First-principles data

| Compound | Space group | System | Functional | Remark | Result | lab value |
|---|---|---|---|---|---|---|
| PtAu2AgIn2 | R3m | at 1.5 GPa | WC | - | DOS near EF (about ±0.2 eV) 0.387 states/eV per atom | - |
| trigonal Pd2In3 | #164 | -2% equibiaxial strain in (10-10) | PET-OMAD-S (machine-learned potential) | - | average volume per atom 19.3 Å³ per atom | - |
| trigonal MgBi2O6 | #162 | - | MACE-MPA-0 (machine-learned potential) | - | formation energy -1.32 eV atom⁻¹ | - |
| tetragonal LaY2O4I | #123 | - | WC | doubtful: it includes the strain energy of another functional's geometry | formation energy -3.24 eV atom⁻¹ | - |
| orthorhombic Sc3CAs | #63 | - | r2SCAN | - | DOS near EF (about ±0.2 eV) 0.703 states/eV per atom | - |
| Pb7Se6Te | R3m | - | HSE06 | - | calculated bandgap 1.13 eV | - |
| cubic InNiSb | #216 | - | PBEsol | - | formation energy -0.17 eV atom⁻¹ | - |
| stannite copper zinc silicon sulfide | - | +1.6% equibiaxial strain in (110) | r2SCAN | - | ε⊥ (normal to the (110) plane) -1.183 % | - |
| orthorhombic ZrMoSi4C6 | #25 | - | MACE-MPA-0 (machine-learned potential) | - | average volume per atom 11.7 Å³ per atom | - |
| NiAgPd2Al2 | P3m1 | - | r2SCAN | - | average volume per atom 14.2 Å³ per atom | - |
| monoclinic ordered SrMg0.5Cd1.5 | #8 | - | LDA | - | formation energy -0.33 eV atom⁻¹ | - |
| cubic dimagnesium carbide (Mg2C) | #225 | -2.25% equibiaxial strain in (001) | PBEsol+D3(BJ) | - | average volume per atom 12.3 Å³ per atom | - |
| hexagonal CaPdO3 | #186 | - | PET-OMAD-S (machine-learned potential) | - | lowest optical-branch frequency at the BZ center (negative for an imaginary mode) -212.0 cm^-1 | - |
| monoclinic Au2Al2S3Te | #5 | - | PBEsol | - | one-third of the trace of the high-frequency dielectric tensor 8.617; static refractive index n(0) averaged over directions 2.936 | - |
| monoclinic C10H8N2S2 | #14 | at a pressure of 1.5 GPa | r²SCAN+D4 | - | average volume per atom 9.7 Å³ per atom | C10H8N2S2 (P21/c) at ambient pressure: volume = 10.94 Å³/atom (153 K, diffraction) |
| tetragonal ordered Sn0.8Ge0.2Te | #79 | - | HSE06 | doubtful: it includes the strain energy of another functional's geometry | formation energy -0.21 eV atom⁻¹ | - |